Al2TeSe, sheet; PET-MAD-S 1.6 (machine-learned potential); lowest optical phonon frequency at Γ (imaginary shown as negative): 56.23 cm^-1
clinopyroxene MgGeO3 (C2/c), +2.4% uniaxial strain along [001]; r2SCAN meta-GGA; electron effective mass m*: 0.37 m0
AgInI2 (I4/mcm), +1% biaxial strain in the (110) plane; DFT (PBEsol); elastic strain energy: 0.762 meV per atom; average of the two in-plane principal stresses (tension taken as positive): 0.391 GPa
CaAl2ZrO6 (R32); HSE06 hybrid DFT; theoretical E_gap: 5.2 eV
InGaAlP3 (Pmm2); PET-OMat-S (machine-learned potential); heat of formation: -0.4 eV atom⁻¹
MgZnO2 (P3m1); DFT (PBEsol); theoretical minimum direct band gap: 1.692 eV; vs experiment: MgZnO2 (alloy, P63mc): band gap 4.5 eV (film)
BaBF4I (F-43m); HSE06 hybrid DFT; theoretical E_gap: 6.1 eV
SiSn (Imm2); PBE0; theoretical E_gap: 1.1 eV
CaBe2As2 (P-3m1), +1% uniaxial strain along [0001]; PET-OMAD-S+D3(BJ) (machine-learned potential); elastic strain energy: 0.660 meV per atom; uniaxial stress (tension positive): 1.329 GPa
Pb3ZrTi2Se9 (P-3m1); MACE-MPA-0 (machine-learned potential); heat of formation: -0.7 eV atom⁻¹
NiCu (Pm-3m); DFT (PBEsol); mean Fermi speed: 2.101 10⁵ m/s; maximum local spin moment: 0.166 Bohr magnetons; energy relative to the P4/mmm phase: 39.89 meV per atom
CuPt-ordered InGaSb2; DFT (PBEsol); volume per atom: 32 Å³/atom